DFT results

Within the RPA on the bulk modulus (on r2SCAN's orbitals), trigonal AgSn$_{2}$Te$_{3}$ (P$\bar{3}$m1, #164) is found to have a bulk modulus by the RPA of 54.1 GPa.
orthorhombic Sr$_{2}$Si$_{5}$N$_{8}$ (Pmn2$_{1}$, #31) was studied in the RPA on the bulk modulus (on r2SCAN's orbitals), where its bulk modulus by the RPA equals 168 GPa.
Sc4AgAl3 (Pmmm) was studied in the RPA on the bulk modulus (on r2SCAN's orbitals), where its bulk modulus by the RPA equals 81.4 GPa.
tetragonal ZrZnGa$_{2}$ (P4/mmm, #123) was studied in the RPA on the bulk modulus (on r2SCAN's orbitals), where its bulk modulus by the RPA equals 110.7 GPa.
Within the RPA on the bulk modulus (on r2SCAN's orbitals), monoclinic PbTi$_{2}$O$_{6}$ (C2/m, #12) is found to have a bulk modulus by the RPA of 165 GPa.
Within the RPA on the bulk modulus (on r2SCAN's orbitals), rhombohedral AgAu (R$\bar{3}$m, #166) is found to have a bulk modulus by the RPA of 140.4 GPa.
Within the RPA on the bulk modulus (on r2SCAN's orbitals), orthorhombic LaAu (Pnma, #62) is found to have a bulk modulus by the RPA of 79.1 GPa.
orthorhombic Hf$_{3}$AlC (Cmcm, #63) was studied in the RPA on the bulk modulus (on r2SCAN's orbitals), where its bulk modulus by the RPA equals 152 GPa.
hexagonal Sc$_{2}$ZnN (P6$_{3}$/mmc, #194) was studied in the RPA on the bulk modulus (on r2SCAN's orbitals), where its bulk modulus by the RPA equals 106 GPa.
In4AsP3 (Amm2) was studied in the RPA on the bulk modulus (on r2SCAN's orbitals), where its bulk modulus by the RPA equals 70.5 GPa.
B20 ruthenium monosilicide was studied in the RPA on the bulk modulus (on r2SCAN's orbitals), where its bulk modulus by the RPA equals 216 GPa.
Within the RPA on the bulk modulus (on r2SCAN's orbitals), orthorhombic HfTa$_{2}$B$_{4}$ (Immm, #71) is found to have a bulk modulus by the RPA of 288 GPa.
orthorhombic LaRhGe$_{2}$ (Cmcm, #63) was studied in the RPA on the bulk modulus (on r2SCAN's orbitals), where its bulk modulus by the RPA equals 112.6 GPa.
tetragonal CdInAlS$_{4}$ (I$\bar{4}$, #82) was studied in the RPA on the bulk modulus (on r2SCAN's orbitals), where its bulk modulus by the RPA equals 39.5 GPa.
Within the RPA on the bulk modulus (on r2SCAN's orbitals), In2SnS (I-42d) is found to have a bulk modulus by the RPA of 47.8 GPa.
Within the RPA on the bulk modulus (on r2SCAN's orbitals), orthorhombic SrRhGe$_{2}$ (Cmcm, #63) is found to have a bulk modulus by the RPA of 86.9 GPa.
Cu2ZrSn (Fm-3m) was studied in the RPA on the bulk modulus (on r2SCAN's orbitals), where its bulk modulus by the RPA equals 129.7 GPa.
orthorhombic TiMo$_{3}$B$_{4}$ (Amm2, #38) was studied in the RPA on the bulk modulus (on r2SCAN's orbitals), where its bulk modulus by the RPA equals 293 GPa.
La2Ge2Si (C2/m) was studied in the RPA on the bulk modulus (on r2SCAN's orbitals), where its bulk modulus by the RPA equals 76.6 GPa.
Within the RPA on the bulk modulus (on r2SCAN's orbitals), T1-pentamolybdenum trisilicide is found to have a bulk modulus by the RPA of 245 GPa. When it is measured, the bulk modulus is 242 GPa (single crystal, average of single-crystal elastic constants).
Within the RPA on the bulk modulus (on r2SCAN's orbitals), tetragonal LaRh$_{2}$B$_{2}$C (I4/mmm, #139) is found to have a bulk modulus by the RPA of 198 GPa.
Within the RPA on the bulk modulus (on r2SCAN's orbitals), hexagonal In$_{2}$Bi (P6$_{3}$/mmc, #194) is found to have a bulk modulus by the RPA of 46.9 GPa.
Within the RPA on the bulk modulus (on r2SCAN's orbitals), trigonal thorium titanate (ThTi$_{2}$O$_{6}$) (P$\bar{3}$1m, #162) is found to have a bulk modulus by the RPA of 186 GPa.
Within the RPA on the bulk modulus (on r2SCAN's orbitals), tetragonal SrMg$_{4}$Ge$_{3}$ (P4/mmm, #123) is found to have a bulk modulus by the RPA of 55.4 GPa.
chalcopyrite copper aluminum disulfide was studied in the RPA on the bulk modulus (on r2SCAN's orbitals), where its bulk modulus by the RPA equals 81.6 GPa. As measured, it has a bulk modulus of 99 GPa (300 K, X-ray diffraction under pressure).
Within the RPA on the bulk modulus (on r2SCAN's orbitals), cubic ordered GaAs$_{0.75}$P$_{0.25}$ (P$\bar{4}$3m, #215) is found to have a bulk modulus by the RPA of 78 GPa.
hexagonal Tl$_{3}$OCl (P6$_{3}$/mmc, #194) was studied in the RPA on the bulk modulus (on r2SCAN's orbitals), where its bulk modulus by the RPA equals 28 GPa.
Within the RPA on the bulk modulus (on r2SCAN's orbitals), orthorhombic cobalt monoboride (CoB) (Pnma, #62) is found to have a bulk modulus by the RPA of 313.9 GPa.
Within the RPA on the bulk modulus (on r2SCAN's orbitals), orthorhombic bismuth tungstate (Bi$_{2}$WO$_{6}$) (Aea2, #41) is found to have a bulk modulus by the RPA of 75.3 GPa.
stannite Cu$_{2}$ZnSiTe$_{4}$ (I$\bar{4}$2m, #121) was studied in the RPA on the bulk modulus (on r2SCAN's orbitals), where its bulk modulus by the RPA equals 55.4 GPa.
tetragonal ordered RhIn$_{0.75}$Al$_{0.25}$ (P4/mmm, #123) was studied in the RPA on the bulk modulus (on r2SCAN's orbitals), where its bulk modulus by the RPA equals 176 GPa.
Within the RPA on the bulk modulus (on r2SCAN's orbitals), tetragonal CaCo$_{2}$Si$_{2}$ (I4/mmm, #139) is found to have a bulk modulus by the RPA of 112 GPa.